First-principles data

Cd4SSeTe2 [R3m, no. 160]; Stillinger-Weber (force field); volume per atom: 29.9 Å³/atom
orthorhombic PbF2; PBEsol; unit cell dimension a: 6.395 Å; b: 3.857 Å; length of lattice vector c: 7.653 Å; density ρ: 8.628 g/cc; average nearest-neighbor distance: 2.415 Å; separation of the closest pair of atoms: 2.402 Å [lab value: a = 6.427, b = 3.891, c = 7.636 Å (diffraction, on the paper's own axes), density = 8.52 g/cm³ (α, ambient)]